{"formula": "Mg2CdZn2O5", "sg": "I-4m2", "xc": "MACE-MPA-0 (machine-learned potential)", "C44 [GPa]": 52.97, "ν_VRH": 0.353, "aggregate compressional wave velocity VP [km s⁻¹]": 5.757, "transverse elastic wave velocity in the polycrystal [km s⁻¹]": 2.747, "Debye temperature from elastic constants [K]": 389.8}
{"formula": "Ga5P2AsSb2", "sg": "R3m", "xc": "PBEsol", "C44 [GPa]": 34.06, "ν_VRH": 0.260, "HV (empirical estimate) [GPa]": 5.528, "aggregate compressional wave velocity VP [km s⁻¹]": 4.721, "transverse elastic wave velocity in the polycrystal [km s⁻¹]": 2.688, "Debye temperature from elastic constants [K]": 308.8}
{"formula": "BaMg2AuZn", "sg": "I4mm", "xc": "PET-MAD-S 1.6 (machine-learned potential)", "C44 [GPa]": 22.34, "ν_VRH": 0.331}
{"formula": "CaNi4AsP2", "sg": "P4/mmm", "xc": "PET-OMat-S (machine-learned potential)", "C44 [GPa]": 68.46, "ν_VRH": 0.299, "aggregate compressional wave velocity VP [km s⁻¹]": 5.762, "transverse elastic wave velocity in the polycrystal [km s⁻¹]": 3.086, "Debye temperature from elastic constants [K]": 425.6}
{"formula": "Mg2ZrRh4In", "sg": "P4/mmm", "xc": "PET-OMat-S (machine-learned potential)", "C44 [GPa]": 72.72, "ν_VRH": 0.300, "aggregate compressional wave velocity VP [km s⁻¹]": 5.146, "transverse elastic wave velocity in the polycrystal [km s⁻¹]": 2.751, "Debye temperature from elastic constants [K]": 361.4}
{"formula": "CsRb2RhF6", "sg": "R-3", "xc": "LDA", "C44 [GPa]": 7.29, "highest Γ-point phonon frequency of the simulation cell [1/cm]": 541.3, "enthalpy of mixing ΔH_mix from the R-3 end members Cs3RhF6 and Rb3RhF6 [meV per atom]": 19.27, "ν_VRH": 0.426, "aggregate compressional wave velocity VP [km s⁻¹]": 3.134, "transverse elastic wave velocity in the polycrystal [km s⁻¹]": 1.127}
{"formula": "ZrTiRuN3", "sg": "P312", "xc": "PET-OMat-S (machine-learned potential)", "C44 [GPa]": 128.5, "ν_VRH": 0.305, "aggregate compressional wave velocity VP [km s⁻¹]": 7.390, "transverse elastic wave velocity in the polycrystal [km s⁻¹]": 3.913, "Debye temperature from elastic constants [K]": 591.4}
{"formula": "Nb2SiSb3", "sg": "P-4m2", "xc": "SevenNet-l3i5 (machine-learned potential)", "C44 [GPa]": 47.02, "ν_VRH": 0.388}
{"formula": "Rb2K2BeP2", "sg": "R-3m", "xc": "PBE0", "C44 [GPa]": 3.05, "highest Γ-point phonon frequency of the simulation cell [1/cm]": 869.9, "ν_VRH": 0.331, "aggregate compressional wave velocity VP [km s⁻¹]": 3.474, "transverse elastic wave velocity in the polycrystal [km s⁻¹]": 1.746, "Debye temperature from elastic constants [K]": 179.3}
{"formula": "Ti2PtIrCu2Al2", "sg": "P-4m2", "xc": "PBEsol", "C44 [GPa]": 92.17, "ν_VRH": 0.384, "aggregate compressional wave velocity VP [km s⁻¹]": 5.032, "transverse elastic wave velocity in the polycrystal [km s⁻¹]": 2.188, "Debye temperature from elastic constants [K]": 305.7}
{"formula": "Au2InGaTe4", "sg": "I-42m", "xc": "PBEsol", "C44 [GPa]": 23.90, "ν_VRH": 0.359, "aggregate compressional wave velocity VP [km s⁻¹]": 3.188, "transverse elastic wave velocity in the polycrystal [km s⁻¹]": 1.496, "Debye temperature from elastic constants [K]": 159.4}
{"formula": "Ti3GaN2", "sg": "P63/mmc", "xc": "SevenNet-l3i5 (machine-learned potential)", "C44 [GPa]": 91.93, "ν_VRH": 0.303, "aggregate compressional wave velocity VP [km s⁻¹]": 7.849, "transverse elastic wave velocity in the polycrystal [km s⁻¹]": 4.171, "Debye temperature from elastic constants [K]": 607.9}
{"formula": "NaLiO2", "sg": "P-6m2", "xc": "HISS", "C44 [GPa]": -16.96}
{"formula": "Ti2ZnGe", "sg": "I4/mmm", "xc": "MACE-MPA-0 (machine-learned potential)", "C44 [GPa]": 99.35, "ν_VRH": 0.289, "aggregate compressional wave velocity VP [km s⁻¹]": 5.858, "transverse elastic wave velocity in the polycrystal [km s⁻¹]": 3.192, "Debye temperature from elastic constants [K]": 427.4}
{"formula": "SrPtSi3", "sg": "I4mm", "xc": "PET-OMAD-S (machine-learned potential)", "C44 [GPa]": 57.89, "ν_VRH": 0.290, "aggregate compressional wave velocity VP [km s⁻¹]": 4.939, "transverse elastic wave velocity in the polycrystal [km s⁻¹]": 2.684, "Debye temperature from elastic constants [K]": 339.2, "experimental value": "Debye temperature = 343 K (polycrystal, calorimetric, low-temperature heat capacity)"}
{"formula": "VPt2Ag", "sg": "P4/mmm", "xc": "PET-OMat-S (machine-learned potential)", "C44 [GPa]": 73.66, "ν_VRH": 0.320, "aggregate compressional wave velocity VP [km s⁻¹]": 4.191, "transverse elastic wave velocity in the polycrystal [km s⁻¹]": 2.155, "Debye temperature from elastic constants [K]": 288.8}
{"formula": "Nb4GaGeC2", "sg": "P-6m2", "xc": "PET-OMat-S (machine-learned potential)", "C44 [GPa]": 139.2, "ν_VRH": 0.258, "aggregate compressional wave velocity VP [km s⁻¹]": 6.542, "transverse elastic wave velocity in the polycrystal [km s⁻¹]": 3.735, "Debye temperature from elastic constants [K]": 504.8}
{"formula": "Cd2SnSiP4", "sg": "I-42m", "xc": "MACE-MPA-0 (machine-learned potential)", "C44 [GPa]": 36.01, "ν_VRH": 0.330, "aggregate compressional wave velocity VP [km s⁻¹]": 4.927, "transverse elastic wave velocity in the polycrystal [km s⁻¹]": 2.483, "Debye temperature from elastic constants [K]": 287.0}
{"formula": "MgLaCo2P2", "sg": "P-3m1", "xc": "PET-OMat-S (machine-learned potential)", "C44 [GPa]": 69.20, "ν_VRH": 0.262, "aggregate compressional wave velocity VP [km s⁻¹]": 5.734, "transverse elastic wave velocity in the polycrystal [km s⁻¹]": 3.258, "Debye temperature from elastic constants [K]": 429.4}
{"formula": "LiTaIrIn", "sg": "F-43m", "xc": "PBEsol", "C44 [GPa]": 113.0, "ν_VRH": 0.301, "aggregate compressional wave velocity VP [km s⁻¹]": 4.676, "transverse elastic wave velocity in the polycrystal [km s⁻¹]": 2.495, "Debye temperature from elastic constants [K]": 332.7}
{"formula": "SrHSI", "sg": "P63mc", "xc": "PET-OMat-S (machine-learned potential)", "C44 [GPa]": 11.01, "ν_VRH": 0.352, "aggregate compressional wave velocity VP [km s⁻¹]": 2.852, "transverse elastic wave velocity in the polycrystal [km s⁻¹]": 1.363, "Debye temperature from elastic constants [K]": 145.6}
{"formula": "MgLaNO", "sg": "P4/mmm", "xc": "PET-OMAD-S (machine-learned potential)", "C44 [GPa]": 85.69, "ν_VRH": 0.335, "aggregate compressional wave velocity VP [km s⁻¹]": 6.786, "transverse elastic wave velocity in the polycrystal [km s⁻¹]": 3.378, "Debye temperature from elastic constants [K]": 457.9}
{"formula": "RbNaZnF6", "sg": "P312", "xc": "PBEsol", "C44 [GPa]": 10.28, "ν_VRH": 0.337, "aggregate compressional wave velocity VP [km s⁻¹]": 3.222, "transverse elastic wave velocity in the polycrystal [km s⁻¹]": 1.599, "Debye temperature from elastic constants [K]": 205.7}
{"formula": "Ba2AgAs", "sg": "R3m", "xc": "PET-OMat-S (machine-learned potential)", "C44 [GPa]": 9.57, "ν_VRH": 0.282, "aggregate compressional wave velocity VP [km s⁻¹]": 2.663, "transverse elastic wave velocity in the polycrystal [km s⁻¹]": 1.467, "Debye temperature from elastic constants [K]": 140.8}
{"formula": "Zr2RuCo3", "sg": "R-3m", "xc": "HISS", "C44 [GPa]": 39.68, "ν_VRH": 0.385, "aggregate compressional wave velocity VP [km s⁻¹]": 5.466, "transverse elastic wave velocity in the polycrystal [km s⁻¹]": 2.363, "Debye temperature from elastic constants [K]": 330.7}
{"formula": "CaAuGaAl2", "sg": "I4mm", "xc": "PET-OMat-S (machine-learned potential)", "C44 [GPa]": 42.06, "ν_VRH": 0.286, "aggregate compressional wave velocity VP [km s⁻¹]": 4.516, "transverse elastic wave velocity in the polycrystal [km s⁻¹]": 2.472, "Debye temperature from elastic constants [K]": 301.7}
{"formula": "Sc3NiIn2", "sg": "P4/mmm", "xc": "PET-OMat-S (machine-learned potential)", "C44 [GPa]": 52.24, "ν_VRH": 0.268, "aggregate compressional wave velocity VP [km s⁻¹]": 4.819, "transverse elastic wave velocity in the polycrystal [km s⁻¹]": 2.715, "Debye temperature from elastic constants [K]": 329.6}
{"formula": "Ti2ZrMo2", "sg": "R-3m", "xc": "MACE-MPA-0 (machine-learned potential)", "C44 [GPa]": 56.93, "ν_VRH": 0.353, "aggregate compressional wave velocity VP [km s⁻¹]": 5.377, "transverse elastic wave velocity in the polycrystal [km s⁻¹]": 2.562, "Debye temperature from elastic constants [K]": 330.9}
{"formula": "Sr3Sc2O6", "sg": "I4/mmm", "xc": "rigid-ion Morse (force field)", "C44 [GPa]": 33.13, "ν_VRH": 0.312, "aggregate compressional wave velocity VP [km s⁻¹]": 6.157, "transverse elastic wave velocity in the polycrystal [km s⁻¹]": 3.220, "Debye temperature from elastic constants [K]": 430.5}
{"formula": "Ag2HgGeTe4", "sg": "I-42m", "xc": "PET-OMAD-S (machine-learned potential)", "C44 [GPa]": 19.88, "ν_VRH": 0.360, "aggregate compressional wave velocity VP [km s⁻¹]": 3.081, "transverse elastic wave velocity in the polycrystal [km s⁻¹]": 1.442, "Debye temperature from elastic constants [K]": 153.1}
{"formula": "chalcopyrite InGaSb2", "xc": "PET-MAD-S 1.6 (machine-learned potential)", "C44 [GPa]": 32.50, "highest Γ-point phonon frequency of the simulation cell [1/cm]": 209.3, "ν_VRH": 0.267, "HV (empirical estimate) [GPa]": 3.712, "aggregate compressional wave velocity VP [km s⁻¹]": 3.723, "transverse elastic wave velocity in the polycrystal [km s⁻¹]": 2.098}
{"formula": "IrAlCu6", "sg": "P4/mmm", "xc": "PET-MAD-S 1.6 (machine-learned potential)", "C44 [GPa]": 106.0, "ν_VRH": 0.340, "aggregate compressional wave velocity VP [km s⁻¹]": 4.737, "transverse elastic wave velocity in the polycrystal [km s⁻¹]": 2.330, "Debye temperature from elastic constants [K]": 338.6}